Ge(OH)Cl (space group C2/m, no. 12) was studied in r2SCAN+rVV10, where its cell volume per atom equals 15.4 A^3/atom.
MgZn₇O₈ (space group P3m1, no. 156) was studied in r2SCAN+rVV10, where its cell volume per atom equals 11.7 A^3/atom.
Within hybrid DFT (HSE06), Ag₂BeSnTe₄ (space group I-42m, no. 121) is found to have a cell volume per atom of 30.3 A^3/atom.
Sc5Pd2Al3 (space group Cmcm) was studied in DFT (r2SCAN), where its cell volume per atom equals 20.4 A^3/atom.
4H-SiC (space group P6₃mc, no. 186) was studied in DFT (r2SCAN), where its cell volume per atom equals 10.3 A^3/atom. Experiment gives SiC (24-layer polytype, R3m) a volume of 10.37 Å³/atom (diffraction).
CsAsCl₄ (space group Pbcm, no. 57) was studied in DFT (r2SCAN), where its cell volume per atom equals 34.0 A^3/atom.
NaZn₂GaTe₄ (space group I-42m, no. 121) was studied in r2SCANh, where its cell volume per atom equals 31.1 A^3/atom.
Y2Ir9B6 (space group R-3m) was studied in DFT (r2SCAN), where its cell volume per atom equals 13.8 A^3/atom.
Rb₃Ag₃Bi₂ (space group R-3m, no. 166) was studied in r2SCAN+rVV10, where its cell volume per atom equals 33.9 A^3/atom.
Within r2SCAN+rVV10, parkerite-type Pd₃Bi₂Se₂ (ISPIN = 1) is found to have a cell volume per atom of 21.8 A^3/atom.
Within r2SCAN+D4, Ge₂Se₃ (space group R-3m, no. 166) is found to have a cell volume per atom of 22.3 A^3/atom.
Within DFT (r2SCAN), Sr₂Zn₇ (space group R-3m, no. 166) is found to have a cell volume per atom of 19.5 A^3/atom.
Within DFT-PBEsol, Ti₂Pd₂Au (space group Cmcm, no. 63) is found to have a cell volume per atom of 15.5 A^3/atom.
Within r2SCAN+rVV10, Tl₂TeI₆ (space group P2₁/c, no. 14) is found to have a cell volume per atom of 40.1 A^3/atom. Experiment gives it a volume of 40.12 Å³/atom (diffraction).
HfSnO₄ (space group Cmmm, no. 65) was studied in r2SCANh, where its cell volume per atom equals 12.3 A^3/atom.
Ti₃SnO₈ (space group Cmmm, no. 65) was studied in PBE0, where its cell volume per atom equals 10.7 A^3/atom.
MgCd₇O₈ (space group P3m1, no. 156) was studied in DFT (r2SCAN), where its cell volume per atom equals 15.6 A^3/atom.
Within DFT (r2SCAN), GeO2 (space group Fdd2) is found to have a cell volume per atom of 15.3 A^3/atom. As measured, GeO2 (P42/mnm) has a volume of 9.21 Å³/atom (diffraction).
RuRh₄ (space group R-3m, no. 166) was studied in DFT (r2SCAN), where its cell volume per atom equals 13.7 A^3/atom.
Within DFT (r2SCAN), BaMn2P2 (space group I4/mmm) is found to have a cell volume per atom of 21.3 A^3/atom. When it is measured, the volume is 21.29 Å³/atom (diffraction).
β-MgMoO4 (space group C2/m) was studied in hybrid DFT (HSE06), where its cell volume per atom equals 13.4 A^3/atom. In experiments on it, the volume is 13.23 Å³/atom (293 K, diffraction).
Within r2SCAN+U, BiScCr₂O₈ (space group F222, no. 22) is found to have a cell volume per atom of 12.9 A^3/atom.
Ti₄GeN₃ (space group P6₃/mmc, no. 194) was studied in DFT (r2SCAN), where its cell volume per atom equals 11.1 A^3/atom.
Within DFT (r2SCAN), YPdAg₂ (space group I4/mmm, no. 139) is found to have a cell volume per atom of 18.9 A^3/atom.